With PW91, we obtain for MgZn3O4 in Cm (+2% uniaxial strain along [001]) a volume per atom of 12.4 A^3/atom.
With WC, we obtain for SnSe2 (tin(IV) selenide) in #122 (remark: doubtful: it relaxed to a cell whose proportions differ from the given one's by over 8%) a volume per atom of 30.0 A^3/atom. In the lab, SnSe2 (P-3m1) shows a volume of 25.73 Å³/atom (diffraction).
With DFT (PBE), we obtain for Hf2Nb5N7 in C2/m a volume per atom of 11.1 A^3/atom.
Calculations on Ni3Cu3Sn2 in #38 (under biaxial strain of +0.75% in the (001) plane) with MACE-MPA-0 (machine-learned potential) yield a volume per atom of 13.7 A^3/atom.
Calculations on LaNiAg in #189 with DFT (PBE) yield a volume per atom of 21.2 A^3/atom.
Calculations on Ni3C (trinickel carbide) in #62 with r2SCAN meta-GGA yield a volume per atom of 9.1 A^3/atom.
Calculations on PtS2 (platinum(IV) sulfide) in #164 (uniaxial [1-100] strain of +1.6%) with PBE+D3(BJ) yield a volume per atom of 17.3 A^3/atom. As measured, unstrained PtS2 (P-3m1) has a volume of 18.26 Å³/atom (diffraction).
With DFT (PBE), we obtain for Sc2Zr2Ni4Si7 in I4/mmm a volume per atom of 14.3 A^3/atom.
Calculations on hcp Ni in P63/mmc with MEAM (force field) yield a volume per atom of 10.9 A^3/atom. Experimentally, Ni (Fm-3m) has a volume of 10.94 Å³/atom (diffraction).
Calculations on Hf3ZrO8 in Pmm2 with DFT (PBE) yield a volume per atom of 11.3 A^3/atom.
With EAM (force field), we obtain for B2 TiCu in Pm-3m a volume per atom of 14.7 A^3/atom. In experiments on TiCu (P4/mmm), the volume is 14.08 Å³/atom (diffraction).
Calculations on rock-salt cuprous chloride with revPBE yield a volume per atom of 17.8 A^3/atom. When CuCl (P63mc) is measured, the volume is 21.25 Å³/atom (diffraction).